aluminum monoselenide (AlSe) (I4/mmm) | LDA | volume 19 Å³/atom
Pb₃Sn₂HgS₆ (C2/m) | HSE06 | volume 26 Å³/atom
C₇H₅P (Pc) | HSE06+D3 | volume 12 Å³/atom
V3BC3 (Imm2) | BEEF-vdW | volume 8 Å³/atom
LaLiGa (P63/mmc) | LDA | volume 21 Å³/atom
Ta₂W₃C₂N₃ (P3m1) | r2SCAN | volume 11 Å³/atom
ZrCr6Ge6 (P6/mmm) | PBEsol | volume 14 Å³/atom
SnNb2O6 (C2/c), +3% biaxial strain in the (001) plane | PET-MAD-S 1.6 (machine-learned potential) | volume 14 Å³/atom; vs experiment: unstrained SnNb2O6 (C2/c): volume 12.87 Å³/atom (diffraction)